Task: estimate the DFT-r2SCAN result for Gd2Ni7 (R-3m).
Answer: cell volume per atom 13.9 Å³/atom
Measurements on it find a volume of 14.26 Å³/atom (diffraction).

Task: estimate the r²SCAN+rVV10 result for Bi4Se3S3 (Pmn21).
Answer: cell volume per atom 27.1 Å³/atom

Q: What does DFT-HSE06 give for LiYW2O8 (C2/c)?
A: The cell volume per atom is 15.9 Å³/atom.

Task: estimate the DFT-r2SCAN result for Hf(CN2)2 (C2/c).
Answer: cell volume per atom 16.3 Å³/atom

Task: estimate the r²SCAN+D4 result for As3POS5 (P1).
Answer: cell volume per atom 24.7 Å³/atom

Task: estimate the r²SCAN+rVV10 result for VS (P63/mmc).
Answer: cell volume per atom 15.5 Å³/atom
In experiments on VS (P63/mmc), the volume is 14.21 Å³/atom (diffraction).

Q: What does DFT-r2SCAN give for CaCoGe2 (Cmcm)?
A: The cell volume per atom is 18.1 Å³/atom.

Task: estimate the rev-vdW-DF2 result for rhombohedral Sb2Te3.
Answer: cell volume per atom 32.8 Å³/atom
In the lab, Sb2Te3 (R-3m) shows a volume of 31.24 Å³/atom (diffraction).

Task: estimate the r²SCAN+U result for CuTiCl2F4 (I-4m2).
Answer: cell volume per atom 17.6 Å³/atom

Task: estimate the DFT-r2SCAN result for MgZr2H6 (R-3m).
Answer: cell volume per atom 9.0 Å³/atom

Task: estimate the DFT-r2SCAN result for LaMgCu (P-62m).
Answer: cell volume per atom 23.9 Å³/atom

Task: estimate the r²SCAN+rVV10 result for Cs4TeCl2 (P4/mmm).
Answer: cell volume per atom 43.9 Å³/atom

Q: What does r²SCAN+rVV10 give for La2InI2 (P-3m1)?
A: The cell volume per atom is 38.9 Å³/atom.

Task: estimate the DFT-r2SCAN result for SrMg(CO3)2 (R32).
Answer: cell volume per atom 11.6 Å³/atom

Q: What does r²SCAN+rVV10 give for EuIn2P2 (P63/mmc)?
A: The cell volume per atom is 25.2 Å³/atom.
Measurements on it find a volume of 25.40 Å³/atom (90 K, diffraction).

Task: estimate the DFT-r2SCAN result for FeAs (P4/nmm).
Answer: cell volume per atom 21.0 Å³/atom
Experiment gives FeAs (Pnma) a volume of 13.82 Å³/atom (diffraction).

Q: What does DFT-r2SCAN give for Ti2Re3Cu2 (I4/mmm)?
A: The cell volume per atom is 14.1 Å³/atom.

Q: What does r²SCAN+rVV10 give for NaLuPd2F8 (I422)?
A: The cell volume per atom is 12.7 Å³/atom.

Q: What does r²SCANh give for cubic NiO?
A: The cell volume per atom is 9.0 Å³/atom.
Measurements on NiO (Fm-3m) find a volume of 9.12 Å³/atom (diffraction).

Q: What does DFT-PBE give for inverse spinel NiFe2O4 (Imma)?
A: The cell volume per atom is 10.3 Å³/atom.

Task: estimate the r²SCAN+rVV10 result for Hf2Zr3P2Te4 (R-3m).
Answer: cell volume per atom 23.3 Å³/atom

Task: estimate the DFT-PBE result for Ru3Sn7 (Im-3m).
Answer: cell volume per atom 21.2 Å³/atom
As measured, Ru3Sn7 (Im-3m) has a volume of 20.46 Å³/atom (293 K, diffraction).

Q: What does DFT-r2SCAN give for full-Heusler Sr2AuBi?
A: The cell volume per atom is 31.6 Å³/atom.

Q: What does DFT-PBE give for MgPd2Sn (Fm-3m)?
A: The cell volume per atom is 17.2 Å³/atom.

Task: estimate the DFT-r2SCAN result for HfPd2Cd (Fm-3m).
Answer: cell volume per atom 17.3 Å³/atom

Task: estimate the DFT-r2SCAN result for Cs2SnBiAs (Ima2).
Answer: cell volume per atom 45.9 Å³/atom

Task: estimate the r²SCAN+rVV10 result for Mg2In2Se5 (Imm2).
Answer: cell volume per atom 28.1 Å³/atom

Task: estimate the DFT-HSE06 result for CsBePO4 (F-43m).
Answer: cell volume per atom 14.2 Å³/atom
In experiments on CsBePO4 (Pnma), the volume is 14.15 Å³/atom (diffraction).

Task: estimate the DFT-HSE06 result for Rb2AgCl4 (I4/mmm).
Answer: cell volume per atom 30.1 Å³/atom

Task: estimate the DFT-r2SCAN result for LiGd2MoO6 (C2/m).
Answer: cell volume per atom 12.7 Å³/atom

Q: What does r²SCAN+rVV10 give for BaVS3 (Cmc21)?
A: The cell volume per atom is 22.4 Å³/atom.
In the lab, BaVS3 (Cmc21) shows a volume of 21.73 Å³/atom (diffraction).

Q: What does DFT-PBE give for KGdGeS4 (P21)?
A: The cell volume per atom is 26.7 Å³/atom.